{"compound": "rhombohedral Ba2AgO2Br", "space_group": "R-3m", "method": "r2SCAN+rVV10", "elastic shear modulus [GPa]": 14, "Young's modulus E [GPa]": 38}
{"compound": "D022 TaNi3", "space_group": "I4/mmm", "method": "r2SCAN+rVV10", "elastic shear modulus [GPa]": 108, "Young's modulus E [GPa]": 283}
{"compound": "AlB2-type tantalum diboride", "method": "LDA", "elastic shear modulus [GPa]": 221, "Young's modulus E [GPa]": 544, "measured": "shear modulus = 228 GPa (powder), Young's modulus = 550 GPa"}
{"compound": "rhombohedral Sr2CuO2Cl", "space_group": "R-3m", "method": "r2SCAN+rVV10", "elastic shear modulus [GPa]": 21, "Young's modulus E [GPa]": 55}
{"compound": "monoclinic ScZrAu2", "space_group": "Pm", "method": "r2SCAN", "elastic shear modulus [GPa]": 32, "Young's modulus E [GPa]": 89}